Computed values

InSnBi [F-43m] / PBEsol / mean atomic volume 32.7 Å³/atom
ZrMgK2S4 [P2/m] / PET-MAD-S 1.6 (machine-learned potential) / mean atomic volume 23.0 Å³/atom
ordered Mg0.5Zn0.5O [C2/m] / PBEsol / mean atomic volume 9.5 Å³/atom
AgAsO3 [C2/m] / r²SCAN+D4 / mean atomic volume 12.0 Å³/atom; vs observed: AgAsO3 (Pca21): volume 13.57 Å³/atom (diffraction)